Cs2AgAsBr6 (Fm-3m, no. 225) by PBEsol -> K0 30 GPa
InB5Al2N8 (I-4m2, no. 119) by PET-OMat-S (machine-learned potential) -> K0 242 GPa
ordered Hg0.2Cd0.8Te (I-4, no. 82) by PET-OMat-S (machine-learned potential) -> K0 34 GPa
β-Co by PBEsol -> K0 240 GPa; vs experiment: bulk modulus 182 GPa (300 K)
NbNiCo2 (P4/mmm, no. 123) by PET-OMat-S (machine-learned potential) -> K0 204 GPa
Cs2O6IBr (Cm, no. 8) by SevenNet-0 (machine-learned potential) -> K0 15 GPa
TiIrO4 (Cmmm, no. 65) by PBEsol -> K0 261 GPa
ordered Ge0.5Sn2.5N4 (I-4, no. 82) by r²SCAN -> K0 104 GPa
ZnSiO3 (R32) by rigid-ion Morse (force field) -> K0 219 GPa; vs experiment: ZnSiO3 (ilmenite): bulk modulus 216 GPa (K' assumed 4, static compression XRD)
simple cubic As by LDA -> K0 94 GPa; vs experiment: As (R-3m): bulk modulus 59 GPa
CdPbSe2 (P4/mmm, no. 123) by LDA -> K0 65 GPa
S (P3121, no. 152) by PBE -> K0 7 GPa; vs experiment: S (Fddd): bulk modulus 7.61 GPa (298 K)
LaOCl (P4/nmm, no. 129) by PET-OMat-S (machine-learned potential) -> K0 68 GPa
ordered Nb0.5Ta0.5W (P4/mmm, no. 123) by SevenNet-0 (machine-learned potential) -> K0 252 GPa
SrBaZr2O6 (Fm-3m) by MACE-MPA-0 (machine-learned potential) -> K0 153 GPa
Pb2NCl (R-3m, no. 166) by PET-OMAD-S (machine-learned potential) -> K0 58 GPa
RuCuAl2 (P4/mmm, no. 123) by PBEsol -> K0 168 GPa
Ga2AlC2 (I4/mmm, no. 139) by MACE-MPA-0 (machine-learned potential) (remark: doubtful: it relaxed to a cell whose proportions differ from the given one's by over 8%) -> K0 113 GPa
InGa2As3 (Imm2) by PBE -> K0 56 GPa
InAlN2 (P-4m2) by PBE+D3(BJ) -> K0 160 GPa
Pb2SnSe3 (P-3m1) by PBE -> K0 47 GPa
In4Ga3As7 (R3m, no. 160), R3m ordering, 29% unlike pairs by SevenNet-l3i5 (machine-learned potential) -> K0 51 GPa
BaSrGa4 (Pmmm) by PBE -> K0 39 GPa
Ta6CN2 (P-31c) by PET-OMat-S (machine-learned potential) -> K0 283 GPa
WMo3S6Se2 (P-6m2, no. 187) by PET-OMat-S+D3(BJ) (machine-learned potential) -> K0 60 GPa
Pt2Ni3Cu5 (C2/m) by PET-OMat-S (machine-learned potential) -> K0 184 GPa
Bi2RuScO6 (R3, no. 146) by MACE-MPA-0 (machine-learned potential) -> K0 96 GPa
ordered W0.5Mo0.5N (Pmm2, no. 25) by SevenNet-0 (machine-learned potential) -> K0 335 GPa
TiSiO4 (Fmmm, no. 69) by rigid-ion Morse (force field) -> K0 98 GPa
SnSi5 (Imm2, no. 44), keeping the GeSi5 lattice by LDA -> K0 115 GPa
InPS4 (I-4, no. 82) by r²SCAN -> K0 22 GPa
Fe6Al2C (P4/mmm, no. 123) by MACE-MPA-0 (machine-learned potential) -> K0 200 GPa